[MACE-MPA-0+D3(BJ) (machine-learned potential)] PbGeCl6 (P312): atomic volume = 31.4 Å³/atom
[EAM (force field)] MoW2 (Cmme, no. 67): atomic volume = 15.8 Å³/atom
[PBEsol] AlGa3P2As2 (R3m, no. 160): atomic volume = 21.4 Å³/atom
[PET-OMat-S (machine-learned potential)] FeCoPtNi9 (P3m1): atomic volume = 11.3 Å³/atom
[PET-MAD-S 1.6 (machine-learned potential)] Ga5PN3As (Cm, no. 8): atomic volume = 14.8 Å³/atom
[PBE+D3(BJ)] ZrHfSe4 (P21/m, no. 11): atomic volume = 24.3 Å³/atom
[PET-OMat-S+D3(BJ) (machine-learned potential)] NbTaO5 (Pm, no. 6): atomic volume = 14.1 Å³/atom
[PBE] Mg5S3Te2 (I-4m2, no. 119): atomic volume = 27.1 Å³/atom
[PBEsol] InGa5As6 (P31m): atomic volume = 23.5 Å³/atom
[rigid-ion Morse (force field)] pyrite-type SnO2 (Pa-3, no. 205): atomic volume = 11.1 Å³/atom [measured: SnO2 (P42/mnm): volume 11.91 Å³/atom (diffraction)]
[LDA+U] TiZrBa2O6 (Fm-3m, no. 225): atomic volume = 13.3 Å³/atom
[MACE-MPA-0+D3(BJ) (machine-learned potential)] Al2AsSb (Cm, no. 8): atomic volume = 25.5 Å³/atom
[GFN1-xTB (tight binding)] AgCu3Cl4 (P-43m, no. 215): atomic volume = 22.3 Å³/atom
[MACE-MPA-0 (machine-learned potential)] FeB4 (Pnnm): atomic volume = 7.0 Å³/atom [measured: volume 7.28 Å³/atom (diffraction)]
[PBE] Ti2PbBaO6 (R3m, no. 160): atomic volume = 13.2 Å³/atom
[GFN1-xTB (tight binding)] zinc-blende AlP: atomic volume = 21.5 Å³/atom